First-principles data

formula	symmetry	case	method	remark	result	experimental value
Sc2PdAg	Fm-3m	-	HSE06	without LO-TO splitting	highest-frequency Γ mode without LO–TO splitting 233 1/cm	-
Cs2ZnH4	I4/mmm	-	LMBJ	-	calculated bandgap 3.36 eV	-
Rb2MgCdF6	Fm-3m	+1.5% biaxial strain in the (001) plane	vdW-DF-C09	-	atomic volume 15.5 Å^3/atom	-
Cd2Hg3STe4	R3m	-	HSE06	-	calculated minimum direct band gap 0.180 eV	-
Al3ZnIn2	P4/mmm	-	r2SCAN	-	ρ_calc 5.425 g/cm^3; average distance from each atom to its closest neighbor 2.883 angstrom; a-axis length 3.022 angstrom; length of lattice vector c 12.60 angstrom; mean first-shell distance ⟨R⟩ for the Al site 3.032 angstrom	-
Ba3SiO	Imma	at 6 GPa	r²SCANh	-	calculated minimum direct band gap 0.395 eV	-
2H-tungsten diselenide	P63/mmc	-	r²SCAN+D3(BJ)	-	calculated bandgap 1.11 eV	band gap 1.3 eV (2H, time-resolved ARPES)
AgAuI2	P63/mmc	on the lattice of KAuI2	r2SCAN	-	wavenumber of the lowest-lying optical phonon at the Brillouin zone centre (negative if imaginary) -53.10 1/cm; orientationally averaged electronic relative permittivity εr,∞ 3.579; direction-averaged n(0) 1.892	-
L12 MnPt3	-	+0.8% biaxial strain in the (110) plane	r2SCAN	-	net magnetic moment μ 1.16 Bohr magnetons per atom	unstrained MnPt3 (Cu3Au type, Pm-3m): saturation moment per atom 1.03 μB (77 K)
InAlAsP	P-4m2	-	PBEsol	-	atomic volume 24.0 Å^3/atom	-
Ag2TeI4	I4/m	+1.6% biaxial strain in the (100) plane	r2SCAN	without LO-TO splitting	highest-frequency Γ mode without LO–TO splitting 131 1/cm	-
TiAs2S6	R3	+0.75% biaxial strain in the (0001) plane	PET-OMAD-S+D3(BJ) (machine-learned potential)	-	wavenumber of the lowest-lying optical phonon at the Brillouin zone centre (negative if imaginary) 71.94 1/cm	-